DFT results

CuTa3O8 [P21/c] by r²SCANh → calculated direct band gap 1.98 eV, calculated E_g^SOC 1.85 eV, crystal density 8.75 g cm⁻³, energy relative to competing phases 34 meV/atom
ReRuOs [Ama2], (010) surface by r²SCAN → E_surf 3.33 J m-2
L12 ZrAl3 [Pm-3m], (111) surface by r²SCAN → E_surf 1.09 J m-2
Mg₃MoO₆ [#148] by r²SCAN → total magnetic moment per atom 0.00 μB/atom
CsCuO [Cmcm], temperature: 300 by Boltzmann equation in PET-MAD, on a structure that the potential relaxed and DFT didn't → MLIP-BTE fraction of phonon thermal conductivity arising from intermode tunneling at 300 K 10.81 %, fraction of the scattering of heat-carrying phonons arising from four-phonon (4ph) processes at 300 K in a Boltzmann transport calculation with a machine learning interatomic potential (MLIP) 21.4 %, κ-weighted median phonon MFP (MLIP, BTE, 300 K) 2.9 nm, phonon thermal conductivity along a at 300 K from the BTE with MLIP force constants 0.81 W m⁻¹ K⁻¹, bb component of the lattice thermal conductivity tensor at 300 K (BTE with MLIP force constants) 0.52 W m⁻¹ K⁻¹, c-axis κ_lat at 300 K from Boltzmann transport with a machine-learned force field 1.94 W m⁻¹ K⁻¹
Gd2CuMnO6 [P21/c] by r²SCAN+U (remark: the magnetic order is undecided) → max. atomic moment 6.85 Bohr magnetons, magnetization 1.75 T, magnitude of the spin polarization at the Fermi level 70 %, energetic preference for ferromagnetism over the lowest-lying alternative ordering -19 meV per magnetic atom
Zr₃NiAl₂N [#227] by GGA-PBEsol → E_form -1.04 eV atom⁻¹
KCaCdAlS₄ [#7] by DD-r²SCANH with spin-orbit coupling → smallest vertical gap relative to the band gap E_g, both from DD-r2SCANH 0.04 eV
Na2Cd3GeTe3Se3 [P1], (010) surface by r²SCAN → E_surf 0.19 J m-2
InGa₃N₄ [#115], temperature: 300 by r²SCAN → κ_ph ∥ c (300 K, BTE, r2SCAN) 65.08 W m⁻¹ K⁻¹; vs measured: In0.25Ga0.75N (alloy, P63mc): thermal conductivity = 2.8 W/(m K) (film, 608 nm, 295 K, time-domain thermoreflectance)
Li3Ba2NbN4 [C2/c] by MPB, on r²SCAN with the gap of HSE06 → minimum waveguide pitch (two guides, λ = 450 nm) 506 nm
Lu₂CN [#123], (2 1 0) surface plane by r²SCAN → E_vac − E_F 2.82 eV
KB₁₅N₁₅(N₃) [#6] by HSE → calculated direct band gap 4.89 eV
SbNOF6 [P-1] by r²SCAN+rVV10 → compression modulus 23 GPa
monoclinic double perovskite Sr₂CaMoO₆ by r²SCAN → dE_g/dT near 300 K (fixed lattice, r2SCAN phonons) -0.769 meV/K
CuCdBS3 [Cc] by DD-RSH-CAM with spin-orbit coupling → calculated band gap 3.29 eV
MgAs₂Br₂ [#166], (0001) surface plane by r²SCAN+rVV10 → E_surf 0.11 J m-2
Na₂SnBi [#123] by r²SCAN+rVV10, for the best-conducting or the mean polarisation → energy of the lowest-lying plasmon mode for the most conducting or the mean polarization 3.58 eV
Er₂Au₂Sn [#136] by r²SCAN → clean-limit coherence length (r2SCAN) 5152 nm, intrinsic London penetration depth calculated with r²SCAN 70 nm, electron–phonon coupling constant times mean square phonon energy in r2SCAN 31 meV², logarithmic moment ω_log of the Eliashberg spectral function at the r2SCAN level 7.4 meV, thermodynamic critical magnetic field at 0 K 1 mT
LiCdInP2 [P-4m2] by r²SCAN → E_form -0.43 eV atom⁻¹
BaCu₂ [#191], (10-12) surface plane by r²SCAN → E_vac − E_F 2.58 eV
CaLaAs₂ [#194] by HSE → calculated direct band gap 1.32 eV
InAl₂Sb₃ [#36] by PBEsol, with the gap widened to HSE06's → electronic dielectric constant with a scissor shift to the HSE06 band gap 10.9, static relative permittivity ε_r with the bandgap opened to match HSE06 12.4
WMoTe₄ [#8] by r²SCAN → G 19 GPa, Young's modulus E 46 GPa